First-principles data

At the DFT (PBEsol) level, beta-TaNO [P2<sub>1</sub>/c, No. 14] (pressure: 20 GPa) (remark: doubtful) shows a directional harmonic mean hole mass ⟨1/m<sub>h</sub>*⟩⁻¹ of 1.240 m_e.

According to r2SCAN+D3(BJ), C<sub>7</sub>H<sub>11</sub>NO<sub>4</sub> [P2<sub>1</sub>, No. 4] (pressure: 2 GPa) has a directional harmonic mean hole mass ⟨1/m<sub>h</sub>*⟩⁻¹ of 2.626 m_e.

In the lab, unstrained Bi2O2Se (I4/mmm) shows a hole mass of 2.41 m_e (single crystal, longitudinal, ARPES). According to DFT (PBEsol), Bi2O2Se [I4/mmm] (+0.75% uniaxial strain along [100]) has a directional harmonic mean hole mass ⟨1/m<sub>h</sub>*⟩⁻¹ of 0.465 m_e, an energy relative to the unstrained structure of 0.365 meV per atom and an applied uniaxial stress (σ > 0 for tension) of 0.906 GPa.

According to DFT-LDA, K<sub>2</sub>SrPbSn<sub>2</sub>O<sub>7</sub> [P3, No. 143] has a directional harmonic mean hole mass ⟨1/m<sub>h</sub>*⟩⁻¹ of 4.394 m_e.

According to DFT-LDA, Ga<sub>5</sub>P<sub>3</sub>As<sub>2</sub> [C2, No. 5] (-3% (010) biaxial strain) has a directional harmonic mean hole mass ⟨1/m<sub>h</sub>*⟩⁻¹ of 0.162 m_e.

At the mBEEF level, NaLi<sub>2</sub>AcBi<sub>2</sub> [P-3m1, No. 164] shows a directional harmonic mean hole mass ⟨1/m<sub>h</sub>*⟩⁻¹ of 0.174 m_e.

At the DFT (PBEsol) level, TiRhCoGe [R3m] (+1.6% biaxial strain in the (0001) plane) (remark: doubtful) shows a directional harmonic mean hole mass ⟨1/m<sub>h</sub>*⟩⁻¹ of 0.473 m_e.

According to GLLB-SC, monoclinic Ba<sub>2</sub>BiTaO<sub>6</sub> (uniaxial strain ε = -3% along [010]) (remark: doubtful) has a directional harmonic mean hole mass ⟨1/m<sub>h</sub>*⟩⁻¹ of 0.481 m_e.

At the HSE06 hybrid DFT level, BeMnS<sub>2</sub> [I-42d, No. 122] (pressure: 4.5 GPa) (remark: doubtful) shows a directional harmonic mean hole mass ⟨1/m<sub>h</sub>*⟩⁻¹ of 0.773 m_e.

At the r2SCAN+D3(BJ) level, C<sub>8</sub>H<sub>2</sub>F<sub>4</sub>Se<sub>4</sub> [C2/m, No. 12] (pressure: 4.5 GPa) (remark: doubtful) shows a directional harmonic mean hole mass ⟨1/m<sub>h</sub>*⟩⁻¹ of 2.952 m_e.

According to DFT-LDA, Ag2CdZn3Ga2S8 [P1] (at 2 GPa) has a directional harmonic mean hole mass ⟨1/m<sub>h</sub>*⟩⁻¹ of 0.450 m_e.

At the r2SCAN meta-GGA level, Ca4NiS6 [R-3c] shows a directional harmonic mean hole mass ⟨1/m<sub>h</sub>*⟩⁻¹ of 0.660 m_e, a G<sub>H</sub> of 25.54 GPa, an isotropic Young's modulus in the Voigt–Reuss–Hill (VRH) scheme of 65.37 GPa, a second-order elastic constant C<sub>11</sub> of 87.11 GPa and a second-order elastic constant C<sub>12</sub> of 37.25 GPa.